First-principles data

We ran DFT-r2SCAN on LiMnSb (space group F-43m) and found that its maximum eigenvalue of the hole effective-mass tensor is 1.27 m0, its separation ΔE between the top valence band and the next lower band at the hole band edge is 0.10 eV, its smallest splitting between the lowest and next conduction bands near the conduction band minimum is 0.36 eV and its smallest separation ΔE_min to the next band for near-edge hole states is 0.02 eV. We ran r2SCAN+rVV10 on LaLuN2 (space group R-3m) and found that its magnetization M is 0.00 μ_B/atom. When Th2CH3 (space group P-3m1) is calculated with DFT-r2SCAN, the ΔH_f is -0.60 eV atom⁻¹. We ran r2SCAN+rVV10 on BaInGe5 (space group Cmc2_1) and found that its net transport spin polarization along the majority-spin direction is 0.0 %, its v_F (rms) is 6.78 10⁵ m/s, its minimum plasma energy ħω_p over all directions is 1.29 eV, its resistivity scaling figure of merit ρ_0 × λ is 35.5 10⁻¹⁶ Ω m², its ρ_0λ along the optimal transport axis is 14.4 10⁻¹⁶ Ω m² and its highest ρλ among the transport axes is 151.9 10⁻¹⁶ Ω m². We ran HSE06+D3 on LiSrSb (space group Pnma) and found that its volume is 25.3 A^3/atom. When it is measured, the volume is 27.29 Å³/atom (diffraction). When In2NbS2 (space group R3m) (wavelength: 633, thickness: 10) is calculated with DFT-r2SCAN, the b* component in CIE L*a*b* color space is 1, the C*_ab is 11, the solar absorption efficiency of a flat surface is 38 %, the visible light transmittance of a 10 nm thick film is 48 % and the width of the photon-energy range with indefinite permittivity is 0.61 eV. We ran DFT-r2SCAN on Mo3Pt (space group P2_1/m) and found that its magnetization M is 0.00 μ_B/atom. We ran r2SCAN+rVV10 on Hf2ZrN3I3 (space group Pmmn) and found that its calculated energy gap is 1.88 eV. When Co4BeGaSi2 (space group P4/mmm) is calculated with r2SCAN, Reuss's bound at 300 K, the bulk modulus (Reuss bound) at 300 K calculated with r²SCAN is 213.6 GPa. We ran an independent-particle absorption spectrum (r2SCAN+rVV10, shifted to G0W0's gap) on Rb2NaGaSb2 (space group Ibam) and found that its double refraction for 1064 nm light is 0.252, its real refractive index (1064 nm) is 2.83 and its calculated optical absorption edge minus bandgap is 0.31 eV. We ran DFT-r2SCAN on cadmium cyanamide (CdCN2) (space group R3m) and found that its volume is 15.8 A^3/atom. As measured, CdCN2 (R-3m) has a volume of 13.10 Å³/atom (diffraction). When Sc2TlN (space group P63/mmc) is calculated with DFT-r2SCAN, the ΔH_f is -1.27 eV atom⁻¹.